With GGA-PBEsol, we obtain for rock-salt BaSe [Fm-3m] (+0.75% biaxial strain in the (001) plane) (remark: without LO-TO splitting) a top optical phonon of 111 cm⁻¹. Measurements on unstrained BaSe (Fm-3m) find a highest zone-centre phonon of 100 cm⁻¹ (infrared reflection TO mode).
Calculations on Ti4GaAl3 [Cmmm] with PET-OMAD-S (machine-learned potential) (remark: without LO-TO splitting) yield a top optical phonon of 329 cm⁻¹.
Calculations on monoclinic Ta$_{5}$TiC$_{6}$ [C2/m] with SevenNet-0 (machine-learned potential) (remark: without LO-TO splitting) yield a top optical phonon of 624 cm⁻¹.
With PET-OMat-S+D3(BJ) (machine-learned potential), we obtain for monoclinic BiNbBr$_{8}$ [C2/m] (remark: without LO-TO splitting) a top optical phonon of 276 cm⁻¹.
With MACE-MPA-0 (machine-learned potential), we obtain for tetragonal MgTiO$_{3}$ [P4mm] (remark: without LO-TO splitting) a top optical phonon of 847 cm⁻¹. Experiment gives MgTiO3 (R-3) a highest zone-centre phonon of 714 cm⁻¹ (powder, 293 K, Raman spectroscopy).
With PET-OMat-S (machine-learned potential), we obtain for trigonal TlGaBi$_{2}$ [P3m1] (remark: without LO-TO splitting) a top optical phonon of 153 cm⁻¹.
Calculations on orthorhombic FeCuBC [Amm2] with PET-OMat-S (machine-learned potential) (remark: not the ground state; without LO-TO splitting) yield a top optical phonon of 982 cm⁻¹.
Calculations on Sr2HfSnO6 [I4/m] with MACE-MPA-0 (machine-learned potential) (remark: without LO-TO splitting) yield a top optical phonon of 744 cm⁻¹.
Calculations on orthorhombic BC$_{2}$N [P222$_{1}$] with GGA-PBE (remark: without LO-TO splitting) yield a top optical phonon of 1224 cm⁻¹.
Calculations on rhombohedral ordered Si$_{0.5}$Sn$_{0.5}$ [R$\bar{3}$m] (+2% biaxial strain in the (11-20) plane, other dimensions held) with GGA-PBEsol (remark: without LO-TO splitting) yield a top optical phonon of 417 cm⁻¹.
Calculations on rhombohedral La$_{4}$Y$_{2}$O$_{9}$ [R3] with GGA-PBEsol (remark: without LO-TO splitting) yield a top optical phonon of 542 cm⁻¹.
With PW91, we obtain for InSb (remark: without LO-TO splitting) a top optical phonon of 165 cm⁻¹. In the lab, InSb (F-43m) shows a highest zone-centre phonon of 179.5 cm⁻¹ (300 K, THz-TDS and far-FTIR reflectivity).
With PET-OMat-S (machine-learned potential), we obtain for orthorhombic PbZnSSe [Pmm2] (remark: without LO-TO splitting) a top optical phonon of 306 cm⁻¹.
Calculations on tetragonal CaCdF$_{4}$ [P4/mmm] (-0.8% biaxial strain in the (100) plane) with DFT-LDA (remark: doubtful; without LO-TO splitting) yield a top optical phonon of 414 cm⁻¹.
Calculations on zinc-blende GaP [F-43m] with PBEsol+D3(BJ) (remark: without LO-TO splitting) yield a top optical phonon of 373 cm⁻¹. In the lab, GaP (F-43m) shows a highest zone-centre phonon of 364.2 cm⁻¹ (far-infrared ellipsometry).
Calculations on CrB-type HfAl with PET-OMAD-S (machine-learned potential) (remark: without LO-TO splitting) yield a top optical phonon of 390 cm⁻¹.
Calculations on trigonal ordered GaAs$_{0.875}$P$_{0.125}$ [P3m1] (-0.8% biaxial strain in the (0001) plane) with PET-MAD-S 1.6+D3(BJ) (machine-learned potential) (remark: without LO-TO splitting) yield a top optical phonon of 364 cm⁻¹.
Calculations on a sheet of WMoS4 (+1.5% uniaxial strain in its plane, at right angles to a shortest lattice vector) with GGA-PBEsol (remark: without LO-TO splitting) yield a top optical phonon of 457 cm⁻¹.
With GFN1-xTB (tight binding), we obtain for InGaN2 [P3m1] (+1.2% uniaxial strain along [0001]) (remark: without LO-TO splitting) a top optical phonon of 458 cm⁻¹.
With MACE-MPA-0 (machine-learned potential), we obtain for LiCrF4 [I41/amd] (remark: without LO-TO splitting) a top optical phonon of 584 cm⁻¹.
Calculations on HP3-SiS$_{2}$ (+1.6% biaxial strain in the (001) plane, other dimensions held) with GGA-PBE (remark: without LO-TO splitting) yield a top optical phonon of 520 cm⁻¹. In the lab, unstrained SiS2 (bulk chain structure of edge-sharing tetrahedra, Ibam) shows a highest zone-centre phonon of 630 cm⁻¹ (Raman).
Calculations on B2 MgAg [Pm-3m] with rVV10 (remark: without LO-TO splitting) yield a top optical phonon of 196 cm⁻¹.
With vdW-DF-cx, we obtain for Au3La [Fm-3m] (remark: without LO-TO splitting) a top optical phonon of 146 cm⁻¹.
Calculations on ScYAl2O6 [P-3m1] with GGA-PBEsol (remark: without LO-TO splitting) yield a top optical phonon of 814 cm⁻¹.
Calculations on ScInN2 [P4/mmm] with PET-OMat-S (machine-learned potential) (remark: without LO-TO splitting) yield a top optical phonon of 499 cm⁻¹.
Calculations on rutile-type FeF$_{2}$ (+1% uniaxial strain along [001]) with r2SCAN meta-GGA (remark: without LO-TO splitting) yield a top optical phonon of 510 cm⁻¹. As measured, unstrained FeF2 (P42/mnm) has a highest zone-centre phonon of 494 cm⁻¹ (Raman).
Calculations on CaAl2TiO6 [I-42m] with SevenNet-l3i5 (machine-learned potential) (remark: without LO-TO splitting) yield a top optical phonon of 850 cm⁻¹.
Calculations on AlInN2 [Cm] (+1.5% biaxial strain in the (001) plane) with GGA-PBEsol (remark: without LO-TO splitting) yield a top optical phonon of 688 cm⁻¹.
Calculations on rock-salt InN (at 3 GPa) with TPSS (remark: without LO-TO splitting) yield a top optical phonon of 305 cm⁻¹. Experiment gives InN (F-43m) a highest zone-centre phonon of 457 cm⁻¹ (film, Raman scattering).
With PET-OMat-S (machine-learned potential), we obtain for tetragonal InGa$_{3}$Al$_{2}$N$_{6}$ [P$\bar{4}$m2] (-2.25% biaxial strain in the (110) plane, other dimensions held) (remark: without LO-TO splitting) a top optical phonon of 788 cm⁻¹.
Calculations on rhombohedral ordered Cd$_{0.5}$Zn$_{0.5}$MnTe$_{2}$ [R3m] with SevenNet-l3i5 (machine-learned potential) (remark: without LO-TO splitting) yield a top optical phonon of 191 cm⁻¹.
Calculations on orthorhombic ordered Ba$_{0.5}$Ca$_{0.5}$RuO$_{3}$ [Imm2] with MACE-MPA-0 (machine-learned potential) (remark: without LO-TO splitting) yield a top optical phonon of 570 cm⁻¹.